Computed values

hybrid DFT (HSE06) predicts that trigonal intermetallic In7Pb2 in P-31m (remark: without LO-TO splitting) has a highest phonon wavenumber at q = 0 (without LO–TO splitting) of 105 cm⁻¹.

r2SCAN+D3(BJ) predicts that LaHBr2 in R3m (remark: without LO-TO splitting) has a highest phonon wavenumber at q = 0 (without LO–TO splitting) of 1011 cm⁻¹.

hybrid DFT (HSE06) predicts that rhombohedral tungsten molybdenum oxide WMoO6 in R3m (+2% [0001] uniaxial strain, lateral dimensions fixed) (remark: without LO-TO splitting) has a highest phonon wavenumber at q = 0 (without LO–TO splitting) of 1077 cm⁻¹.

DFT (PBEsol) gives orthorhombic strontium yttrium silver sulfide SrYAgS3 in Cmcm (remark: without LO-TO splitting) a highest phonon wavenumber at q = 0 (without LO–TO splitting) of 296 cm⁻¹.

DFT (r2SCAN) predicts that Sn5Ge2Si3 in Imm2 (-1.6% biaxial strain in the (100) plane) (remark: without LO-TO splitting) has a highest phonon wavenumber at q = 0 (without LO–TO splitting) of 410 cm⁻¹.

DFT (PBEsol) predicts that tetragonal lithium indium gallium sulfide Li2InGaS4 in I-4 (8 GPa) (remark: without LO-TO splitting) has a highest phonon wavenumber at q = 0 (without LO–TO splitting) of 536 cm⁻¹.

DFT (PBEsol) gives rhombohedral lithium tin arsenide LiSnAs in R-3m (-3% equibiaxial strain in (10-10), other strain components zero) (remark: without LO-TO splitting) a highest phonon wavenumber at q = 0 (without LO–TO splitting) of 369 cm⁻¹.

DFT (LDA) predicts that trigonal strontium aluminum carbide SrAl2C2 in P-3m1 (remark: without LO-TO splitting) has a highest phonon wavenumber at q = 0 (without LO–TO splitting) of 573 cm⁻¹.

DFT (r2SCAN) predicts that rhombohedral Mg3ZnSi2O8 in R-3m (remark: without LO-TO splitting) has a highest phonon wavenumber at q = 0 (without LO–TO splitting) of 833 cm⁻¹.

DFT (r2SCAN) gives Rb2HgBi in Cmcm (remark: without LO-TO splitting) a highest phonon wavenumber at q = 0 (without LO–TO splitting) of 95 cm⁻¹.

DFT (PBEsol) predicts that tetragonal Mn2OSe in I-42d (remark: not the ground state; without LO-TO splitting) has a highest phonon wavenumber at q = 0 (without LO–TO splitting) of 416 cm⁻¹.

DFT (PBEsol) predicts that Li2CdGeSe2Te2 in Fmm2 (remark: without LO-TO splitting) has a highest phonon wavenumber at q = 0 (without LO–TO splitting) of 385 cm⁻¹.

PET-OMat-S (machine-learned potential) predicts that tetragonal potassium manganese selenide KMnSe2 in I-4m2 (remark: without LO-TO splitting) has a highest phonon wavenumber at q = 0 (without LO–TO splitting) of 245 cm⁻¹.

PET-OMat-S (machine-learned potential) predicts that rock-salt GaTe in Fm-3m ([111] axis strained uniaxially by -1%) (remark: without LO-TO splitting) has a highest phonon wavenumber at q = 0 (without LO–TO splitting) of 74 cm⁻¹. Experiment gives unstrained GaTe (monoclinic layered, C2/m) a highest zone-centre phonon of 283 cm⁻¹ (single crystal, 300 K, micro-Raman).

DFT (LDA) predicts that tetragonal intermetallic WMoRh2 in P4/mmm (remark: without LO-TO splitting) has a highest phonon wavenumber at q = 0 (without LO–TO splitting) of 228 cm⁻¹.

hybrid DFT (HSE06) gives Rb5AuO2Te in P4/mmm (remark: without LO-TO splitting) a highest phonon wavenumber at q = 0 (without LO–TO splitting) of 587 cm⁻¹.

r2SCAN+D3(BJ)-ATM predicts that tetragonal barium zirconium oxide BaZrO3 in I4/mcm (+3% [110]/[001] shear strain) (remark: without LO-TO splitting) has a highest phonon wavenumber at q = 0 (without LO–TO splitting) of 803 cm⁻¹. As measured, unstrained BaZrO3 (cubic perovskite, Pm-3m) has a highest zone-centre phonon of 520 cm⁻¹ (ceramic, IR spectroscopy).

MACE-MPA-0 (machine-learned potential) predicts that L12 Ni3Fe in Pm-3m (+1.2% isotropic strain within the (001) plane) (remark: without LO-TO splitting) has a highest phonon wavenumber at q = 0 (without LO–TO splitting) of 265 cm⁻¹.

hybrid DFT (HSE06) gives K2CdBr2Cl2 in C2/m (-2.25% biaxial strain in the (001) plane, other dimensions held) (remark: without LO-TO splitting) a highest phonon wavenumber at q = 0 (without LO–TO splitting) of 237 cm⁻¹.

SevenNet-l3i5 (machine-learned potential) predicts that tetragonal gadolinium copper manganese germanide GdCuMnGe2 in I-4m2 (-1.2% isotropic strain within the (100) plane) (remark: without LO-TO splitting) has a highest phonon wavenumber at q = 0 (without LO–TO splitting) of 224 cm⁻¹.

hybrid DFT (HSE06) predicts that MgGeAs2 in I-42d (remark: without LO-TO splitting) has a highest phonon wavenumber at q = 0 (without LO–TO splitting) of 295 cm⁻¹.

r2SCAN+rVV10 gives trigonal ZrMoSe3Te in P3m1 (remark: without LO-TO splitting) a highest phonon wavenumber at q = 0 (without LO–TO splitting) of 327 cm⁻¹.

PET-OMat-S (machine-learned potential) gives rhombohedral titanium aluminum carbide Ti2AlC in R-3m (-1.5% isotropic strain within the (11-20) plane) (remark: without LO-TO splitting) a highest phonon wavenumber at q = 0 (without LO–TO splitting) of 672 cm⁻¹.

DFT (r2SCAN) gives MgGa2SiO6 in R3 (remark: without LO-TO splitting) a highest phonon wavenumber at q = 0 (without LO–TO splitting) of 742 cm⁻¹.